Simulation summary

At the PBEsol level, Ruddlesden-Popper Sr2TiO4 in I4/mmm (shear strain of +2.25% between the [001] and [110] directions) shows a lowest zone-center optical phonon frequency (negative if imaginary) of 113.9 cm-1, an average lattice thermal conductivity at room temperature of 5.292 W/(m·K), a phonon thermal conductivity perpendicular to the c-axis at room temperature of 5.719 W/(m·K), a c-axis component of the lattice thermal conductivity tensor at room temperature of 4.436 W/(m·K) and an isotopically pure lattice thermal conductivity κ_pure at room temperature, averaged over x, y and z of 5.308 W/(m·K). In the lab, Sr2TiO4 (I4/mmm) shows a thermal conductivity of 2.9 W/(m K) (film, 200 nm, along c, 295 K, time-domain thermoreflectance). According to BEEF-vdW, monoclinic RbKSb2F8 in C2 has an E_form of -2.7 eV/atom. At the PBEsol level, tetragonal Ti2WNi in P4/mmm shows a room-temperature resistivity of 24 μΩ-cm. According to HSEsol, PbNb2O6 in C2/m has a cell volume per atom of 14 A^3/atom. In experiments on PbNb2O6 (R3m), the volume is 13.62 Å³/atom (diffraction). At the HSE06 level, FeNi2Te4 in C2/m (remark: without LO-TO splitting) shows a highest Γ-point phonon frequency of 236 cm-1. At the r2SCAN level, trigonal V5Mo in P-3m1 (+2.4% biaxial strain in (0001), no Poisson relaxation) (remark: without LO-TO splitting) shows a highest Γ-point phonon frequency of 266 cm-1. At the LDA level, hexagonal Ba7SrO8 in P-6m2 (remark: doubtful: it includes the strain energy of another functional's geometry) shows an E_form of -2.8 eV/atom. According to HSE06, monoclinic Ca2V2O7 in C2/m has a calculated band gap of 4.7 eV. Experimentally, Ca2V2O7 (P-1) has a band gap of 2.67 eV (powder, UV-visible absorption edge). According to MS1, half-Heusler ZrPtPb has an average electron effective mass of 0.84 mₑ. At the SevenNet-l3i5 (machine-learned potential) level, LaIrPt in Imma shows a lowest zone-center optical phonon frequency (negative if imaginary) of 52.72 cm-1. At the WC level, Al3NP2 in Imm2 (at 15 GPa) shows a calculated band gap of 0.0 eV. At the HSE06 level, orthorhombic TlTeS in Cmcm (at p = 4.5 GPa) (remark: doubtful: it relaxed to a cell whose proportions differ from the given one's by over 8%) shows a cell volume per atom of 25 A^3/atom.